First-principles data

Q: What does SevenNet-l3i5 (machine-learned potential) give for HCrO2 [Pm] (uniaxial [001] strain of +2.4%) (remark: doubtful)?
A: The elastic strain energy is 2.058 meV/atom and the uniaxial stress (tension positive) is 3.133 GPa.

Task: estimate the PET-OMat-S (machine-learned potential) result for InTlAlAs3 [Cm].
Answer: atomic volume 28 Å³ per atom

Q: What does LDA give for Ba2ScGaO4F2 [I4/mmm]?
A: The atomic volume is 13 Å³ per atom.

Q: What does GGA-PBEsol give for Sr2ZrTiO6 [Pmm2]?
A: The atomic volume is 13 Å³ per atom.

Q: What does MACE-MPA-0 (machine-learned potential) give for Nb3WPd4Si4 [Pm]?
A: The atomic volume is 15 Å³ per atom.

Q: What does r²SCAN give for stannite CCdTS?
A: The unit-cell edge length a is 5.585 Å, the c-axis lattice parameter is 10.88 Å, the volumetric mass density is 4.759 g/cm3 and the nearest-neighbor distance averaged over all atoms is 2.357 Å.
Experiment gives Cu2CdSnS4 (I-42m) a = 5.586, c = 10.834 Å (stannite, 300 K) and a density of 4.766 g/cm³ (tetragonal, X-ray density).

Q: What does LDA give for MnNiSSe [Pmc21] (uniaxial [100] strain of -0.5%)?
A: The computed bandgap energy is 0.0 eV.

Q: What does r²SCAN give for Ge2Sb2Se5 [Cm] (-0.8% biaxial strain in the (010) plane)?
A: The elastic strain energy is 0.934 meV/atom and the mean biaxial stress (tension positive) is -0.650 GPa.

Task: estimate the r²SCAN result for Mn3SnN [R-3m] (+1.6% biaxial strain parallel to (0001)).
Answer: magnetization M 0.0 μB/atom
In experiments on unstrained Mn3SnN (perovskite, Pm-3m), the saturation moment per atom is 0.396 μB (ferromagnetic, per Mn atom).

Task: estimate the GGA-PBEsol result for Ag3In [P-3m1] (-1.2% biaxial strain parallel to (0001)).
Answer: atomic volume 18 Å³ per atom
As measured, unstrained Ag3In (Pm-3m) has a volume of 17.79 Å³/atom (diffraction).

Q: What does PET-OMat-S (machine-learned potential) give for TaSi4Ge5 [Cm] (remark: without LO-TO splitting)?
A: The highest-frequency Γ mode without LO–TO splitting is 454 1/cm.

Q: What does MACE-MPA-0+D3(BJ) (machine-learned potential) give for LiAsBr4 [C2/m]?
A: The E_form is -1.1 eV/atom.

Q: What does PW91 give for Cd2Hg2STe3 [Pm]?
A: The bulk modulus B is 40 GPa.

Task: estimate the PET-OMat-S (machine-learned potential) result for Cu3Al [P4/mmm] (remark: without LO-TO splitting).
Answer: highest-frequency Γ mode without LO–TO splitting 280 1/cm

Q: What does GGA-PBE give for NaSmS2 [P4/mmm] (-2.4% biaxial strain in the (001) plane)?
A: The strain along the (001) plane normal is 0.561 %.

Q: What does GLLB-SC give for Zn2SSe [P-4m2]?
A: The directional harmonic mean hole mass ⟨1/m_h*⟩⁻¹ is 0.334 m₀.

Task: estimate the GGA-PBE result for Pt2PdRuGe2Si2 [Pm].
Answer: density of electronic states g(E) within roughly 0.2 eV on either side of the Fermi level 0.295 states/eV per atom

Task: estimate the PBE+D3(BJ) result for WSSe [R3m] (+1.5% (0001) biaxial strain, out-of-plane dimension fixed).
Answer: wavenumber of the lowest-lying optical phonon at the Brillouin zone centre (negative if imaginary) 198.9 1/cm

Task: estimate the rev-vdW-DF2 result for K2PbClF6 [Fm-3m] (under 1 GPa pressure).
Answer: density of electronic states g(E) within roughly 0.2 eV on either side of the Fermi level 0.855 states/eV per atom

Task: estimate the GGA-PBEsol result for LaScB2S6 [R-3].
Answer: CBM effective mass 0.97 m₀

Task: estimate the HSE06@PBE result for HfGe4SiN8 [C2/m].
Answer: computed minimum direct band gap 2.244 eV

Q: What does GGA-PBE give for ZrAlB4 [Pmmm] (+2% (001) biaxial strain, out-of-plane dimension fixed)?
A: The density of electronic states g(E) within roughly 0.2 eV on either side of the Fermi level is 0.186 states/eV per atom, the elastic strain energy is 11.31 meV/atom and the mean biaxial stress (tension positive) is 9.313 GPa.

Q: What does SevenNet-l3i5 (machine-learned potential) give for Pb3Al [P-6m2]?
A: The atomic volume is 29 Å³ per atom.

Task: estimate the LAK result for a 2D form of Bi2Te3 (bismuth(III) telluride).
Answer: computed bandgap energy 1.2 eV